compound & symmetry & theory & remark & K0 [GPa] & experiment \\
\hline
VMnP2 & P-3m1, no. 164 & PET-OMat-S (machine-learned potential) & - & 146 & - \\
AgNi & P6_3/mmc, no. 194 & EAM (force field) & - & 121 & - \\
ZnFe2B2 & Cmmm, no. 65 & MACE-MPA-0 (machine-learned potential) & - & 182 & - \\
galena (PbS) & - & DFT-r2SCAN & - & 58 & bulk modulus = 59.33 GPa (rock salt, single crystal, from stiffness constants) \\
half-Heusler NiScSb & - & DFT-PBEsol & - & 116 & - \\
monoclinic InSe & - & PBE+D3(BJ) & - & 33 & bulk modulus = 44 GPa (equation-of-state fit) \\
AuMn & Pm-3m, no. 221 & DFT-PBEsol & not the ground state & 140 & - \\
Ti3HfSi3Ge & Pm, no. 6 & PET-OMAD-S (machine-learned potential) & - & 141 & - \\
Ta2HfC2Si & P-3m1, no. 164 & MACE-MPA-0 (machine-learned potential) & - & 198 & - \\
Ge3C & P6_3mc, no. 186 & PET-OMat-S (machine-learned potential) & - & 81 & - \\
zincblende BP & - & rev-vdW-DF2 & - & 163 & bulk modulus = 169 GPa \\
HfNbCSi & R3m & PET-MAD-S 1.6 (machine-learned potential) & - & 167 & - \\
MoY6O12 & R-3, no. 148 & MACE-MPA-0 (machine-learned potential) & - & 136 & - \\
ordered Sn0.1Si0.9 & R3m, no. 160 & PET-OMat-S (machine-learned potential) & - & 77 & - \\
V2Mo & Fd-3m, no. 227 & DFT-r2SCAN & - & 226 & - \\
WNb3ZrC5 & R3m, no. 160 & PET-MAD-S 1.6 (machine-learned potential) & - & 280 & - \\